DFT results

Task: estimate the PBEsol result for Pb2Ba2As2O (No. 139).
Answer: calculated E_g 0.00 eV

Task: estimate the PBEsol+DMFT result for Al2NiPt (No. 8).
Answer: largest paramagnetic-state d-shell local moment at long times 0.035 μ_B, instantaneous d-shell moment (maximum over sites) 0.946 μ_B and ratio of the quasiparticle effective mass to the band mass 1.080

Task: estimate the PBEsol result for Pt2Mo-type Ni2V (ε_biax = -0.8% in the (001) plane) (remark: without LO-TO splitting).
Answer: highest Γ-point phonon frequency 286 cm⁻¹

Task: estimate the SCAN result for Zn2RuCa (No. 123).
Answer: electronic density of states near the Fermi level (within about 0.2 eV) 0.483 states/eV per atom and ⟨v_F⟩ 3.107 10⁵ m/s

Q: What does SG4 give for TiGeO4 (No. 119) (ε_biax = -1.2% in the (110) plane)?
A: The static dielectric constant κ is 17.1.

Task: estimate the r2SCAN result for La2SSeH2 (No. 164).
Answer: a-axis lattice constant 4.090 Å, lattice parameter c 7.858 Å, theoretical density 5.702 g/cm^3, mean nearest-neighbour distance 2.598 Å and average distance d_avg from Se to the 12 nearest atoms 3.115 Å

Q: What does r2SCAN give for AlTeS (No. 63) (4.5 GPa)?
A: The V/N is 21.5 Å^3/atom.

Task: estimate the PBEsol result for Pd5Zn2Cu (I4/mmm).
Answer: V/N 13.8 Å^3/atom

Q: What does r2SCAN give for Ba2GaNbO6 (Fm-3m) (remark: doubtful)?
A: The hole conductivity effective mass (directional harmonic mean) is 1.318 m0.

Q: What does optB88-vdW give for NaSrAs (F-43m)?
A: The V/N is 31.1 Å^3/atom.
Measurements on NaSrAs (P-62m) find a volume of 27.04 Å³/atom (diffraction).

Task: estimate the vdW-DF3-opt1 result for LaYMgAl (Imm2).
Answer: electronic density of states near the Fermi level (within about 0.4 eV) 0.738 states/eV per atom

Q: What does PBEsol give for Zr2Ti2SiGe (Imma)?
A: The longitudinal wave speed c_L in a polycrystal is 6.049 km s⁻¹, the aggregate shear-wave velocity V_S is 3.172 km s⁻¹ and the Debye temperature derived from elastic moduli is 407.7 K.

Q: What does optB88-vdW give for Ta2WPtSe8 (P3m1)?
A: The calculated E_g is 0.00 eV.

Q: What does r2SCAN give for GaNi2Co (No. 123) (-3% [001] uniaxial strain)?
A: The magnetic moment per atom is 0.54 Bohr magnetons per atom.

Q: What does PET-OMat-S (machine-learned potential) give for InCd2AuSe4 (No. 8) (remark: without LO-TO splitting)?
A: The highest Γ-point phonon frequency is 197 cm⁻¹.

Task: estimate the HSEsol result for Co3Ir3Ni2Si4 (I-42m).
Answer: calculated E_g 0.00 eV

Q: What does LDA give for ZrNbCN (No. 160)?
A: The V/N is 11.3 Å^3/atom.

Q: What does MACE-MPA-0 (machine-learned potential) give for Pd7Sb (Fm-3m)?
A: The softest optical mode frequency at q = 0 (negative if unstable) is 34.96 cm⁻¹.

Task: estimate the MS0 result for RhNbGe (No. 216) (+1.5% [110] uniaxial strain).
Answer: calculated E_g 0.84 eV

Q: What does M06-2X give for ordered AlAs0.5Sb0.5 (No. 156) (2 GPa)?
A: The calculated direct gap E_g,dir is 3.095 eV.

Q: What does LDA give for MnPbSeTe (Pmn21) (remark: not the ground state)?
A: The magnetic moment per atom is 1.16 Bohr magnetons per atom.

Task: estimate the r2SCAN result for AuIn (P4/nmm).
Answer: V/N 21.9 Å^3/atom

Q: What does PBEsol give for Ga3Co2Mn (No. 123) (ε_biax = -3.6% in the (110) plane)?
A: The electronic density of states near the Fermi level (within about 0.2 eV) is 0.459 states/eV per atom, the spin polarization P close to the Fermi level is -3.13 %, the largest local spin magnetic moment μ_spin is 2.132 μ_B, the strain-induced change in total energy is 32.07 meV per atom and the average in-plane stress (tensile positive) is -12.95 GPa.

Q: What does HSE06 give for Al3RhIr2 (No. 65)?
A: The V/N is 13.2 Å^3/atom.